Computed values

Cs₂OsO₂F₄ [C2/m] by PBEsol => average volume per atom 18.6 Å³/atom
La₃SbAs₂ [Immm] by PBEsol => average volume per atom 30.2 Å³/atom
LaCu [P6₃/mmc] by rSCAN => average volume per atom 25.2 Å³/atom
HfAuCuZn [F4̄3m] by SCAN => average volume per atom 15.5 Å³/atom
L12 MnPt3 [Pm-3m], -1.6% biaxial strain in the (110) plane by PET-OMat-S (machine-learned potential) => average volume per atom 14.8 Å³/atom [experiment: unstrained MnPt3 (Pm-3m): volume 14.80 Å³/atom (diffraction)]
ordered Al₀.₂₅Ga₀.₇₅N [Pmm2] by SevenNet-0 (machine-learned potential) => average volume per atom 11.4 Å³/atom
HfRuIrAl [F4̄3m] by r2SCAN => average volume per atom 15.2 Å³/atom
HfNi₂Si₂ [I4/mmm] by LDA => average volume per atom 13.0 Å³/atom
TaAg₂Cu₃ [P4mm], at 8 GPa by HSE06 => average volume per atom 14.1 Å³/atom
Tl₂Ga₂Se₃Te [R3m] by optB88-vdW => average volume per atom 30.0 Å³/atom
C2HgN2S2 [C2/m], at 1.5 GPa by PET-OMAD-S+D3(BJ) (machine-learned potential) => average volume per atom 16.8 Å³/atom [experiment: C2HgN2S2 (C2/m) at ambient pressure: volume 20.12 Å³/atom (diffraction)]
Hf₂SnSTe₄Se [P1] by r2SCAN+D3(BJ) (remark: doubtful: it relaxed to a cell whose proportions differ from the given one's by over 8%) => average volume per atom 30.2 Å³/atom